DFT results

[PET-OMAD-S (machine-learned potential)] trigonal ordered Cd0.5Hg0.5Te (P3m1, trigonal): κl,avg (300 K) = 1.291 W m⁻¹ K⁻¹, phonon thermal conductivity κph in the plane normal to c at 300 K = 1.323 W m⁻¹ K⁻¹, c-axis lattice thermal conductivity at 300 K = 1.225 W m⁻¹ K⁻¹, isotopically pure lattice thermal conductivity κ_pure at 300 K, averaged over x, y and z = 1.296 W m⁻¹ K⁻¹
[PET-MAD-S 1.6 (machine-learned potential)] monoclinic MgP4 (P2_1/c, monoclinic): κl,avg (300 K) = 7.878 W m⁻¹ K⁻¹, isotopically pure lattice thermal conductivity κ_pure at 300 K, averaged over x, y and z = 7.951 W m⁻¹ K⁻¹
[PET-MAD-S 1.6 (machine-learned potential)] vacancy-ordered double perovskite Cl6Cs2Pb: κl,avg (300 K) = 0.386 W m⁻¹ K⁻¹, isotopically pure lattice thermal conductivity κ_pure at 300 K, averaged over x, y and z = 0.389 W m⁻¹ K⁻¹
[PET-MAD-S 1.6 (machine-learned potential)] B3N2P (C222), at 6 GPa: κl,avg (300 K) = 77.45 W m⁻¹ K⁻¹, isotopically pure lattice thermal conductivity κ_pure at 300 K, averaged over x, y and z = 81.18 W m⁻¹ K⁻¹
[PET-MAD-S 1.6 (machine-learned potential)] half-Heusler BiCoZr, uniaxially strained by -1% along [110]: κl,avg (300 K) = 15.48 W m⁻¹ K⁻¹, isotopically pure lattice thermal conductivity κ_pure at 300 K, averaged over x, y and z = 15.74 W m⁻¹ K⁻¹; vs experimental value: unstrained BiCoZr (F-43m): thermal conductivity 8.9 W/(m K) (polycrystal, 295 K, less the electrons' part, laser flash)
[PET-MAD-S 1.6 (machine-learned potential)] 2H-SeZn: κl,avg (300 K) = 19.33 W m⁻¹ K⁻¹, phonon thermal conductivity κph in the plane normal to c at 300 K = 18.97 W m⁻¹ K⁻¹, c-axis lattice thermal conductivity at 300 K = 20.05 W m⁻¹ K⁻¹, isotopically pure lattice thermal conductivity κ_pure at 300 K, averaged over x, y and z = 20.51 W m⁻¹ K⁻¹; vs experimental value: SeZn (F-43m): thermal conductivity 18 W/(m K) (300 K, CVD material), thermal conductivity 0.19 W/(cm K) (300 K, lattice part); SeZn (sphalerite, F-43m): thermal conductivity 19 W/(m K)
[PBEsol] trigonal Cd8OS7 (P3m1, trigonal): κl,avg (300 K) = 7.016 W m⁻¹ K⁻¹, phonon thermal conductivity κph in the plane normal to c at 300 K = 6.979 W m⁻¹ K⁻¹, c-axis lattice thermal conductivity at 300 K = 7.091 W m⁻¹ K⁻¹, isotopically pure lattice thermal conductivity κ_pure at 300 K, averaged over x, y and z = 7.197 W m⁻¹ K⁻¹
[PET-OMat-S (machine-learned potential)] wurtzite MgSe, under biaxial strain of +1.2% in the (11-20) plane: κl,avg (300 K) = 18.90 W m⁻¹ K⁻¹, phonon thermal conductivity κph in the plane normal to c at 300 K = 17.90 W m⁻¹ K⁻¹, c-axis lattice thermal conductivity at 300 K = 20.91 W m⁻¹ K⁻¹, isotopically pure lattice thermal conductivity κ_pure at 300 K, averaged over x, y and z = 20.39 W m⁻¹ K⁻¹
[PET-OMat-S (machine-learned potential)] ZnS2 (Pa-3): κl,avg (300 K) = 2.157 W m⁻¹ K⁻¹, isotopically pure lattice thermal conductivity κ_pure at 300 K, averaged over x, y and z = 2.166 W m⁻¹ K⁻¹
[PET-MAD-S 1.6+D3(BJ) (machine-learned potential)] hexagonal ordered Si0.5Sn0.5 (P6_3mc, hexagonal), under an applied pressure of 4 GPa: κl,avg (300 K) = 41.41 W m⁻¹ K⁻¹, phonon thermal conductivity κph in the plane normal to c at 300 K = 39.80 W m⁻¹ K⁻¹, c-axis lattice thermal conductivity at 300 K = 44.63 W m⁻¹ K⁻¹, isotopically pure lattice thermal conductivity κ_pure at 300 K, averaged over x, y and z = 48.13 W m⁻¹ K⁻¹
[PBEsol] orthorhombic Ba4O8SnZr (Cmmm, orthorhombic): κl,avg (300 K) = 3.415 W m⁻¹ K⁻¹, isotopically pure lattice thermal conductivity κ_pure at 300 K, averaged over x, y and z = 3.426 W m⁻¹ K⁻¹
[PET-MAD-S 1.6+D3(BJ) (machine-learned potential)] tetragonal BeTe (P4/nmm, tetragonal): κl,avg (300 K) = 19.91 W m⁻¹ K⁻¹, phonon thermal conductivity κph in the plane normal to c at 300 K = 28.32 W m⁻¹ K⁻¹, c-axis lattice thermal conductivity at 300 K = 3.086 W m⁻¹ K⁻¹, isotopically pure lattice thermal conductivity κ_pure at 300 K, averaged over x, y and z = 21.46 W m⁻¹ K⁻¹
[r2SCAN] B1 GaN (remark: doubtful: two programs disagree under PBEsol): κl,avg (300 K) = 11.93 W m⁻¹ K⁻¹, isotopically pure lattice thermal conductivity κ_pure at 300 K, averaged over x, y and z = 12.00 W m⁻¹ K⁻¹; vs experimental value: GaN (phase not stated): thermal conductivity 2.1 W/(cm K) (298 K, high-quality single crystal)
[PET-OMat-S (machine-learned potential)] chalcostibite CuS2Sb, uniaxially strained by +1% along [001]: κl,avg (300 K) = 2.363 W m⁻¹ K⁻¹, isotopically pure lattice thermal conductivity κ_pure at 300 K, averaged over x, y and z = 2.369 W m⁻¹ K⁻¹; vs experimental value: unstrained CuS2Sb (Pnma): thermal conductivity 1.5 W/(m K) (300 K)
[PET-MAD-S 1.6 (machine-learned potential)] Ga2Al2As3P (Fmm2): κl,avg (300 K) = 30.91 W m⁻¹ K⁻¹, isotopically pure lattice thermal conductivity κ_pure at 300 K, averaged over x, y and z = 31.51 W m⁻¹ K⁻¹
[PET-MAD-S 1.6 (machine-learned potential)] tetragonal Al2As2InP (I-4m2, tetragonal), uniaxially strained by -3% along [110]: κl,avg (300 K) = 20.71 W m⁻¹ K⁻¹, phonon thermal conductivity κph in the plane normal to c at 300 K = 24.19 W m⁻¹ K⁻¹, isotopically pure lattice thermal conductivity κ_pure at 300 K, averaged over x, y and z = 20.74 W m⁻¹ K⁻¹